{"formula": "ZnPdLaSi2", "sg": "I-4m2", "xc": "OFR2", "E_f [eV/atom]": -0.8}
{"formula": "GaMg2La3", "sg": "P-3m1", "xc": "PET-MAD-S 1.6 (machine-learned potential)", "E_f [eV/atom]": -0.3}
{"formula": "rhombohedral NbKO3", "case": "(10-10)-plane biaxial strain: -0.5%", "experiment": "unstrained NbKO3 (P4mm): volume 12.98 Å³/atom (diffraction)", "xc": "PET-OMat-S (machine-learned potential)", "cell volume per atom [A^3/atom]": 14}
{"formula": "WCu2Al", "sg": "P4mm", "xc": "r2SCAN meta-GGA", "phonon contribution to the basal-plane electrical resistivity at room temperature [uOhm cm]": 13.65, "c-axis ρe-ph at room temperature [uOhm cm]": 20.53, "electron-phonon interaction constant lambda": 0.416, "conduction-electron mean free path at room temperature [nm]": 9.880}